Calculated properties

crystal & symmetry & system & method & average volume per atom [Å³/atom] & experimental value \\
\hline
NaLiTeO4 & I-4 & - & DFT (PBEsol) & 16 & - \\
Ta₂MoN₃ & R32, #155 & - & HISS & 10 & - \\
ordered MgS₀.₅Se₀.₅ & I4̄2d, #122 & - & DFT (PBEsol) & 24 & - \\
ZnFeP₂O₇ & P1, #1 & - & r2SCAN meta-GGA & 11 & - \\
Sr₂Ca₂Ru₄Si₃Ge & I4mm, #107 & - & vdW-DF3-opt2 & 21 & - \\
Nb₃CuAg & I4mm, #107 & - & r2SCAN meta-GGA & 17 & - \\
anatase HfO2 & I41/amd & at 6 GPa & optB88-vdW & 14 & HfO2 (P21/c) at ambient pressure: volume 11.53 Å³/atom (diffraction) \\
Pt₂ZnB & Imma, #74 & - & PET-MAD-S 1.6 (machine-learned potential) & 14 & - \\
VGeP & I4mm, #107 & - & HSEsol & 13 & - \\
Nb₆PdAu & Pm3̄, #200 & - & optPBE-vdW & 18 & - \\
HfSnS4 & P-3m1 & - & DFT-LDA & 21 & - \\
Sn₈SSe₃Te₄ & R3̄m, #166 & - & PET-MAD-S 1.6 (machine-learned potential) & 30 & - \\